Computed values

Crystal & Symmetry & Case & Method & Result & experiment \\
\hline
Al$_8$C$_4$S$_3$O & R3m, no. 160 & under biaxial strain of +1% in the (0001) plane & PBEsol & lattice strain Δd/d$_0$ of the (0001) planes -0.473 % & - \\
La2Cu9Ni3As7 & P-6 & - & PBE & lattice constant a 9.785 angstrom; unit-cell edge length c 4.038 angstrom & - \\
GaAl$_2$N$_3$ & Immm, no. 71 & - & PBEsol & lowest Γ-point phonon frequency excluding acoustic modes (imaginary reported as negative) 192.0 1/cm; orientationally averaged electronic relative permittivity ε$_r$,∞ 5.936; directionally averaged long-wavelength refractive index 2.436 & GaAl2N3 (alloy, P63mc): refractive index = 2.176 (film, in the basal plane, prism coupling at 632.8 nm) \\
Li$_2$HfWO$_6$ & C2, no. 5 & under uniaxial strain of -0.8% in the [001] direction & PBE & ΔE vs. the undeformed cell 0.385 meV atom⁻¹; longitudinal stress in uniaxial tension (+) or compression (−) -0.837 GPa & - \\
TaNbN$_2$ & Imm2, no. 44 & under biaxial strain of +3% in the (001) plane & LDA & ΔE vs. the undeformed cell 48.63 meV atom⁻¹; mean in-plane stress (negative in compression) 23.43 GPa & - \\
L12 FeNi$_3$ & - & - & PBEsol & net magnetization 1.16 μB per atom & saturation moment per atom = 1.2 μB (Cu3Au type, ordered, approximate) \\
GeSi$_3$C$_3$Sn & R3m, no. 160 & - & PBEsol & lattice constant a 3.335 angstrom; unit-cell edge length c 34.52 angstrom; crystal density 4.668 g/cm^3; average nearest-neighbor distance ⟨d$_{NN}$⟩ 1.981 angstrom; minimum first-shell coordination distance d$_{min}$ of Sn 2.101 angstrom; longest Sn bond length in the first coordination shell 2.228 angstrom & - \\
monoclinic LiVO$_3$ & - & under uniaxial strain of +3% in the [001] direction & PBEsol & ΔE vs. the undeformed cell 2.583 meV atom⁻¹; longitudinal stress in uniaxial tension (+) or compression (−) 2.568 GPa & - \\
Cd$_5$ZnS$_6$ & C2/m, no. 12 & - & r²SCAN & mean atomic volume 19.9 A^3/atom & - \\
HfSnO$_4$ & Pnc2, no. 30 & - & PW91 & E$_{form}$ -2.55 eV/atom & - \\
MgO & Fm$\bar{3}$m, no. 225 & - & GW (G₀W₀@PBE) & calculated minimum direct band gap 7.346 eV & band gap = 7.77 eV (reflectance) \\
Be$_4$I$_5$Br$_3$ & P1, no. 1 & under biaxial strain of -1.5% in the (001) plane & r²SCAN+D3(BJ) & ΔE vs. the undeformed cell 0.846 meV atom⁻¹; mean in-plane stress (negative in compression) -0.269 GPa & - \\